formula & space group & functional & result & measured \\
\hline
TaF5 & P21/c & r²SCAN+rVV10 & mean Bader charge (Ta) 3.27 e; mean Bader charge (F) -0.65 e & - \\
BaMg$_2$BiSb & No. 156 & r²SCAN shifted to the HSE06 gap with spin–orbit coupling & refractive index at 589 nm (across c) 3.79; refractive index at 589 nm (along c) 3.67 & - \\
Gd2Ni7 & R-3m & r2SCAN meta-GGA & volume 13.9 Å³/atom & volume = 14.26 Å³/atom (diffraction) \\
Fr$_2$NaTlI$_6$ & No. 225 & r²SCAN+rVV10 & electrons per atom (filled shells, Tl 6s) 1.3; band centre from the valence band top (filled shells, Tl 6s) -6.01 eV; electrons per atom (filled shells, Tl 6p) 1.6; electrons per atom (filled shells, I 5p) 5.5; band centre from the valence band top (filled shells, I 5p) -1.09 eV & - \\
C9H10O2 & P21 & r²SCAN+rVV10 & electrons per atom (filled shells, C 2p) 2.8; band centre from the valence band top (filled shells, C 2p) -4.24 eV; electrons per atom (filled shells, H 1s) 0.7; band centre from the valence band top (filled shells, H 1s) -5.20 eV; electrons per atom (filled shells, O 2p) 4.7; band centre from the valence band top (filled shells, O 2p) -4.31 eV & - \\
C$_{11}$H$_8$AuCl$_2$N & No. 9 & r²SCAN+rVV10 & electron mass (along b) 1.9 m_e; electron mass (at 2° from [10−1]) 6.8 m_e; electron mass (at 25° from the normal to the ab plane) 32 m_e & - \\
Ba$_3$Mg$_7$Ga$_4$ & No. 12 & r2SCAN meta-GGA & interband ε2 (3 eV) 11; interband ε2 (5 eV) 3.2 & - \\
Co$_3$ZnAl$_2$ & No. 123 & r2SCAN meta-GGA & mean Bader charge (Co) -1.40 e; mean Bader charge (Zn) 0.15 e; mean Bader charge (Al) 2.03 e & - \\
Sc$_3$Ir$_2$Pt & No. 123 & r2SCAN meta-GGA & volume 16.9 Å³/atom & - \\
Ti2Pd2Au2InAl & P-4m2 & r2SCAN meta-GGA & permittivity at 633 nm (ε1) 3.8; permittivity at 633 nm (ε2) 12 & - \\
Sc$_2$In & No. 194 & r2SCAN meta-GGA & absorption of a small sphere in water (400 to 700 nm) 18 μm²/μm³; absorption of a small sphere in water (700 to 1350 nm) 5.4 μm²/μm³ & - \\
Na2GeIr2S6 & C2/m & HSE06 hybrid DFT & calculated band gap 2.58 eV & - \\